First-principles data

Compound	Space group	System	Theory	Volume [Å³ per atom]	expt.
Bi2SbS3	P3m1, trigonal	-	PBE+D3(BJ)	25.9	-
Sr2HfTiO6	P4/mmm, tetragonal	under 6 GPa	PBE	12.8	-
fluorite-type CoSi2	Fm-3m	-	PBE	12.9	volume = 12.87 Å³/atom (diffraction)
2H-molybdenum ditelluride	-	+1% isotropic strain within the (0001) plane	rev-vdW-DF2	25.7	unstrained MoTe2 (P63/mmc): volume = 24.96 Å³/atom (diffraction)
Sr2OsO2S2	Imm2, orthorhombic	-	MACE-MPA-0 (machine-learned potential)	19.1	-
Ba3HfTi2O9	Cmmm, orthorhombic	+1% [100] uniaxial strain	MACE-MPA-0 (machine-learned potential)	13.8	-
Pb2TiHfO6	Amm2, orthorhombic	under 1.5 GPa	PBEsol	13.1	-
Ta2S5	I4/mmm, tetragonal	-	WC	33.5	-